DFT results

Crystal, Symmetry, Case, Functional, Remark, Result, observed
MoSeTe, "R3m, rhombohedral", under biaxial strain of +2.4% in the (0001) plane, LDA, without LO-TO splitting, highest-frequency Γ mode without LO–TO splitting 314 cm-1, -
MnLi2F4, "Cmmm, orthorhombic", -, MACE-MPA-0 (machine-learned potential), -, lowest ω_opt(Γ) (< 0 if imaginary) 97.33 cm-1, -
ReMo3S8, "Pmm2, orthorhombic", under biaxial strain of -3% in the (010) plane, r2SCAN+D3(BJ), -, calculated Eg 0.0 eV, -
MoNbTe4, -, "isolated sheet, under an in-plane biaxial strain of +0.5%", PBE, -, mean NN distance 2.784 angstrom; out-of-plane distance between the outermost atoms 4.252 angstrom; shortest Mo–X distance (X in the first shell) 2.729 angstrom; first-shell Mo bond distance (max.) 2.947 angstrom, -
AlGaAsSb, "Pmm2, orthorhombic", "uniaxial ε_[100] = +2%, ε⊥ = 0", B3LYP, -, calculated minimum direct band gap 1.168 eV, -
Ru2Cl3Br3, "Pm, monoclinic", under biaxial strain of +1% in the (001) plane, PBE+D3(BJ), -, calculated Eg 0.0 eV, -
RuCuBaAs2, "I-4m2, tetragonal", -, PBE, -, cell length a 4.128 angstrom; length of lattice vector c 12.67 angstrom; mass per unit volume 6.948 g/cm³; mean NN distance 2.652 angstrom; shortest Ba–X distance (X in the first shell) 3.453 angstrom; first-shell Ba bond distance (max.) 4.492 angstrom, -
MoNbS2Se2, "P-6m2, hexagonal", "+3% (0001) biaxial strain, out-of-plane dimension fixed", PBE+D3(BJ), -, calculated Eg 0.0 eV, -
NbTi2N3, "Immm, orthorhombic", under biaxial strain of -2% in the (100) plane, PBE, -, DOS within ~0.2 eV of EF 0.415 states/eV per atom; energy relative to the unstrained structure 14.72 meV atom⁻¹; half-trace of the in-plane stress tensor (compression negative) -11.65 GPa, -
Al2SbAs, "P-4m2, tetragonal", -, PBE+D3(BJ), -, V/N 26 Å^3/atom, -
4H-SiC, -, -, PBEsol, -, V/N 10 Å^3/atom, SiC (R3m): volume 10.34 Å³/atom (diffraction)
Mg2SSe, P3m1, "+2% uniaxial strain along [0001], other dimensions held", LDA, -, calculated Eg 2.5 eV, -